Calculated properties

[GW (G0W0@r2SCAN)] marcasite-type RuAs2 in Pnnm: calculated least direct gap = 1.11 eV, quasiparticle weight at valence top = 0.75, quasiparticle weight at conduction bottom = 0.75, calculated band gap with spin-orbit coupling = 0.86 eV, calculated least direct gap with spin-orbit coupling = 1.11 eV; vs expt.: band gap 0.69 eV (powder, temperature-dependent resistivity)
[HSE06 hybrid DFT] Li3Ni(BO3)2 in P-1, No. 2: calculated least direct gap = 3.03 eV
[HSE06 hybrid DFT] CsPt(SO4)2 in P-1, No. 2: calculated least direct gap = 1.82 eV
[HSE06 hybrid DFT] Cs2ZnF4 in I4/mmm, No. 139: calculated least direct gap = 7.86 eV, calculated band gap with spin-orbit coupling = 6.94 eV
[HSE06 hybrid DFT] MgSiF6·6H2O in P21/c, No. 14: calculated least direct gap = 7.95 eV, calculated band gap with spin-orbit coupling = 7.95 eV
[HSE06 hybrid DFT] MnSeO3 (manganese selenite) in P21/c, No. 14: calculated least direct gap = 4.83 eV
[HSE06 hybrid DFT] CrVO3 in P1: calculated least direct gap = 2.64 eV
[HSE06 hybrid DFT] CsPaS3 in Pm-3m, No. 221: calculated least direct gap = 2.09 eV, calculated band gap with spin-orbit coupling = 1.85 eV, calculated least direct gap with spin-orbit coupling = 1.85 eV
[HSE06 hybrid DFT] Hf2Pd2GaBi in I-42d, No. 122: calculated least direct gap = 0.49 eV, calculated band gap with spin-orbit coupling = 0.49 eV, calculated least direct gap with spin-orbit coupling = 0.49 eV
[HSE06 hybrid DFT] D03-type V3Al: calculated least direct gap = 0.89 eV
[HSE06 hybrid DFT] K2NiCl5 in I4mm, No. 107: calculated least direct gap = 1.43 eV
[HSE06 hybrid DFT] perovskite erbium manganite (remark: 4f levels left out): calculated least direct gap = 1.96 eV; vs expt.: ErMnO3 (hexagonal, P63cm): band gap 1.6 eV (approximate value, p-type)